Calculated properties

At the GW (G0W0 from HSE06) level, GeCl2F in I4/mmm shows a calculated E_g (direct) of 4.137 eV.
According to GW (G0W0 from r2SCAN), SrGe2I6 in C2/m (ε_biax = -1% in the (001) plane) has a calculated E_g (direct) of 3.538 eV.
At the LAK level, Ga3Al2P4Sb in R3m shows a calculated E_g (direct) of 0.486 eV.
At the DFT-r2SCAN level, PtS in P4_2/m (ε_biax = +1% in the (100) plane) shows a calculated E_g (direct) of 0.346 eV. Experimentally, unstrained PtS (tetragonal, B17, P42/mmc) has an optical gap of 0.8 eV (polycrystal).
At the HSEsol level, CdAl4As2P2S in Pm (ε_biax = -0.75% in the (001) plane) shows a calculated E_g (direct) of 2.192 eV.
At the DFT-HSE06 level, BeZn3Se4 in P-43m shows a calculated E_g (direct) of 2.924 eV and a hole effective mass (harmonic mean over directions) of 0.341 m₀.
At the RS-DDH level, SnO in Pmn2_1 (ε_biax = -1.5% in the (100) plane) shows a calculated E_g (direct) of 2.742 eV. When unstrained SnO (P4/nmm) is measured, the smallest direct gap is 2.5 eV.
According to DFT-r2SCAN, H3GaNF3 in Aem2 ((010) biaxial strain, ε_∥ = +2.25%, ε_⊥ = 0) has a calculated E_g (direct) of 6.276 eV.
At the N12-SX level, Rb2Al2BiAsH2 in Pm (-0.8% uniaxial strain along [010]) shows a calculated E_g (direct) of 2.022 eV.
At the DFT-HSE06 level, Cs2NaSbO4 in I-4 (at 1 GPa) shows a calculated E_g (direct) of 4.582 eV.
At the DFT-HSE06 level, Ga2Al2B3P7 in R3m shows a calculated E_g (direct) of 1.669 eV.
At the DFT-r2SCAN level, SnHg3Se4 in I-42m (+2% uniaxial strain along [100]) shows a calculated E_g (direct) of 1.155 eV.
According to DFT-HSE06, CsKTeF6 in P312 (+2.4% shear strain between [0001] and [11-20]) has a calculated E_g (direct) of 5.419 eV, a median photon energy of the optical transitions of 12.04 eV, a strain energy per atom of 0.133 meV/atom and a τ of 0.125 GPa.
At the N12 level, C6Br6 in P21/c (-0.75% biaxial strain in the (100) plane) shows a calculated E_g (direct) of 2.544 eV.
According to DFT-HSE06, chalcopyrite CuInS2 in I-42d has a calculated E_g (direct) of 1.213 eV and a median photon energy of the optical transitions of 5.246 eV. Experiment gives CuInS2 (I-42d) a band gap of 1.53 eV (chalcopyrite, 300 K).
At the DFT (LDA) level, ZrSn2S4Se2 in Cm shows a calculated E_g (direct) of 0.871 eV.
According to DFT-r2SCAN, SrTaNO2 in Ima2 ((001) biaxial strain, ε_∥ = -4.5%, ε_⊥ = 0) has a calculated E_g (direct) of 1.421 eV. When unstrained SrTaNO2 (tetragonal perovskite, I4/mcm) is measured, the band gap is 2.1 eV (powder, diffuse reflectance).
At the WC level, CuNbO3 in P2_1/c (ε_biax = +1% in the (001) plane) shows a calculated E_g (direct) of 0.885 eV. Experimentally, unstrained CuNbO3 (C2/m) has a smallest direct gap of 2.09 eV (powder, diffuse reflectance).
At the GW (G0W0 from r2SCAN) level, ZnAl2O4 spinel in Fd-3m (+1.5% shear strain between [001] and [110]) shows a calculated E_g (direct) of 6.828 eV.
At the DFT-HSE06 level, Mg2ZrTiO6 in P4/mmm shows a calculated E_g (direct) of 2.410 eV.
According to DFT-HSE06, Sr12Si3GeO4 in Pm (-3% [001] uniaxial strain) has a calculated E_g (direct) of 0.704 eV.
At the DD-r2SCANH level, TeSe3O8 in Pm shows a calculated E_g (direct) of 5.648 eV and a median photon energy of the optical transitions of 9.089 eV.
At the DFT-HSE06 level, Li4CdN2 in C2/m (ε_biax = -1.2% in the (0001) plane) shows a calculated E_g (direct) of 2.363 eV, a hole effective mass (harmonic mean over directions) of 1.099 m₀ and a median photon energy of the optical transitions of 4.820 eV.
According to DFT-PBEsol, PdHgF6 in R-3 has a calculated E_g (direct) of 1.554 eV.